Calculated properties

Task: estimate the PBEsol result for Li₂NbBiO₆ (space group R3̄).
Answer: cell volume per atom 11.2 A^3/atom

Q: What does SCAN give for wurtzite BP (ε_biax = -0.5% in the (0001) plane)?
A: The orientationally averaged effective hole mass (harmonic average) is 0.357 mₑ, the ΔE vs. the undeformed cell is 0.955 meV/atom and the average in-plane stress (σxx + σyy)/2 (tensile > 0) is -2.550 GPa.

Q: What does PBE give for TiW (space group Pm3̄m)?
A: The mean density of states in a window of roughly ±0.2 eV centred on EF is 1.686 states/eV per atom and the avg. Fermi velocity vF is 4.426 10⁵ m/s.

Q: What does PBE+rVV10L give for BaHgPbSe3 (space group P-6) (at 8 GPa)?
A: The cell volume per atom is 28.3 A^3/atom.

Task: estimate the HSE06@PBE result for BaMgOS (space group R3m).
Answer: computed band gap Eg 3.71 eV

Task: estimate the PBEsol result for CdS (space group P6₃mc) (remark: without LO-TO splitting).
Answer: top zone-centre optical mode 296 1/cm
Experiment gives CdS (F-43m) a highest zone-centre phonon of 246 cm⁻¹ (film, 4.1 nm, 100 K, in situ resonant Raman).

Q: What does r²SCAN give for La₂YLuO₆ (space group Pm) (uniaxially strained by -3% along [001], zero transverse strain)?
A: The computed min. direct gap is 4.823 eV.

Q: What does PET-OMat-S (machine-learned potential) give for ordered IrNiSi₀.₅Ge₁.₅ (space group Pm)?
A: The GH is 64.22 GPa and the VRH Young's modulus is 169.7 GPa.

Q: What does PBE give for cuprite-type Ag₂O?
A: The cell volume per atom is 18.5 A^3/atom.
In experiments on it, the volume is 17.50 Å³/atom (diffraction).

Task: estimate the SevenNet-0 (machine-learned potential) result for CoNi₃Ge₂Si₂ (space group Pm) (remark: without LO-TO splitting).
Answer: top zone-centre optical mode 351 1/cm

Task: estimate the HSE06@PBE result for HfGe₄SiN₈ (space group C2/m) (uniaxial [001] strain of -1.5%).
Answer: computed min. direct gap 2.251 eV

Q: What does LDA give for orthorhombic V₂O₅ (space group Pmmn) (remark: doubtful: it relaxed to a cell whose proportions differ from the given one's by over 8%)?
A: The cell volume per atom is 11.6 A^3/atom.
Experiment gives V2O5 (Pmmn) a volume of 12.80 Å³/atom (292 K, diffraction).

Q: What does PBEsol give for ordered SnS₀.₅Se₀.₅ (space group R3̄m)?
A: The cell volume per atom is 25.0 A^3/atom.

Task: estimate the optB88-vdW result for 4H-Au (space group P63/mmc) (remark: doubtful).
Answer: avg. Fermi velocity vF 13.87 10⁵ m/s

Task: estimate the Buckingham (force field) result for TiO₂(B) (uniaxial [010] strain of +1.5%).
Answer: ΔE vs. the undeformed cell 2.414 meV/atom and uniaxial stress (tension positive) 4.264 GPa

Q: What does r²SCAN give for SbAuS₃ (space group C2/c)?
A: The ΔHf is -0.05 eV per atom.

Task: estimate the PBE result for LuFe₂B₂ (space group I4/mmm).
Answer: magnetic moment 0.56 Bohr magnetons per atom

Task: estimate the PET-MAD-S 1.6 (machine-learned potential) result for ordered W₀.₇₅Mo₀.₂₅ (space group R3̄m) (ε_biax = +3.6% in the (112̄0) plane).
Answer: ΔE vs. the undeformed cell 48.74 meV/atom and average in-plane stress (σxx + σyy)/2 (tensile > 0) 13.01 GPa

Task: estimate the PBE result for GaBAsSb (space group R3m).
Answer: bulk modulus 74 GPa

Q: What does GW (G₀W₀@PBE) give for HfGeO₄ (space group P4̄m2) (at 16 gigapascals)?
A: The computed band gap Eg is 2.54 eV.

Task: estimate the RPBE result for HfSiC₂ (space group P4̄m2) (remark: without LO-TO splitting).
Answer: top zone-centre optical mode 733 1/cm

Q: What does PBE+D3(BJ) give for a freestanding sheet of MgI₂ (in-plane uniaxial ε = -1.6%, ⊥ shortest lattice translation)?
A: The VBM depth below vacuum is 6.25 eV.

Task: estimate the PBE result for CoAgCu₂ (space group C2/m).
Answer: min. Co–1NN distance 2.579 Å and distance from cobalt to the furthest atom in its first coordination sphere 2.710 Å

Task: estimate the r²SCAN result for NaPt₃B (space group P6/mmm).
Answer: ΔHf -0.51 eV per atom